{"formula": "Ca2CrVO6", "sg": "P21/c", "xc": "a study of an altermagnet's splitting in HSE06 (with r2SCAN+U's k-mesh correction)", "remark": "from a coarse k-mesh", "average altermagnetic spin splitting (HSE06) [eV]": 0.014}
{"formula": "Ti5Cl4", "sg": "P3m1, trigonal", "xc": "r2SCAN+D4", "magnetic moment per atom [μB per atom]": 0.0}
{"formula": "Na5Ti3O8", "sg": "F222, orthorhombic", "xc": "DFT (r2SCAN)", "atomic volume [Å³/atom]": 11}
{"formula": "Cs2NiAuO4", "sg": "P-1, triclinic", "case": "double counting: following, kelvin: 600", "xc": "PBEsol+DMFT at 600 K, paramagnetic", "band gap of the paramagnetic state from DMFT [eV]": 1.5, "maximum persistent local moment μ_loc (one Cartesian component, paramagnetic DMFT) [Bohr magnetons]": 1.1, "largest instantaneous local magnetic moment along one axis from DMFT [Bohr magnetons]": 1.34}
{"formula": "Co3FeO4(OH)4", "sg": "Cm, monoclinic", "xc": "DFT (r2SCAN)", "magnetic moment per atom [μB per atom]": 0.3}
{"formula": "KZnIr2O6", "sg": "P-31m, trigonal", "xc": "DFT (r2SCAN)", "ρ [g/cm³]": 6.28, "decomposition energy (negative if stable) [meV per atom]": 135, "atomisation energy per atom [eV per atom]": 4.45, "electronic DOS g(E_F) [per eV per atom]": 0.44}
{"formula": "CaPdPb", "sg": "P-62m, hexagonal", "xc": "DFT-PBE", "formation energy from the elements [eV per atom]": -0.6}
{"formula": "RaBa2Th3O9", "sg": "P-3m1, trigonal", "xc": "hybrid DFT (HSE06)", "theoretical minimum direct energy gap [eV]": 4.53, "ρ [g/cm³]": 7.76, "decomposition energy (negative if stable) [meV per atom]": 88}
{"formula": "BaAuSn", "sg": "Pnma, orthorhombic", "xc": "DFT (r2SCAN)", "formation energy from the elements [eV per atom]": -0.7}
{"formula": "Ba2FeOsO6", "sg": "P63mc, hexagonal", "xc": "DFT (r2SCAN)", "ρ [g/cm³]": 7.46, "decomposition energy (negative if stable) [meV per atom]": -21, "atomisation energy per atom [eV per atom]": 5.60}
{"formula": "K2PdCl4", "sg": "P4/mmm", "xc": "HSE06 with spin-orbit coupling", "theoretical energy band gap [eV]": 3.2, "experiment": "optical gap 1.83 eV (single crystal, 8 K, optical absorption)"}
{"formula": "CsMnO2", "sg": "I-4, tetragonal", "xc": "r2SCAN+U", "largest local moment [Bohr magnetons]": 3.45, "magnetisation μ_0M [T]": 0.62, "absolute value of the spin polarization at E_F [%]": 100, "FM stabilisation energy against the most favourable competing order [meV per magnetic atom]": 51.5}
{"formula": "monoclinic fergusonite LuNbO4", "xc": "DFT-PBEsol", "magnetic moment per atom [μB per atom]": 0.0}
{"formula": "Sr4ZnCrO4(CO3)2", "sg": "C2, monoclinic", "xc": "r2SCAN+U+rVV10", "ρ [g/cm³]": 4.68, "decomposition energy (negative if stable) [meV per atom]": 83}
{"formula": "NaNi4O4F", "sg": "I4/mmm, tetragonal", "xc": "r2SCAN+rVV10", "formation energy from the elements [eV per atom]": -1.5}
{"formula": "PaRh6GeAs3", "sg": "P-6m2, hexagonal", "xc": "DFT (r2SCAN)", "magnetic moment per atom [μB per atom]": 0.0}